compound	symmetry	case	theory	remark	result	lab value
magnesium nitride(10$\bar{1}$0) slab	P6$_3$/mmc	film thickness 9.0 Å	r2SCAN	-	theoretical energy gap 0.63 eV	bulk Mg3N2 (Ia-3): band gap = 2.8 eV
CaMn4Al8	I4/mmm	neutral Al-on-Mn antisite, 26-atom cell	PBEsol	not the ground state; doubtful	N(E) within ~0.4 eV of E$_F$ 0.659 states/eV per atom	-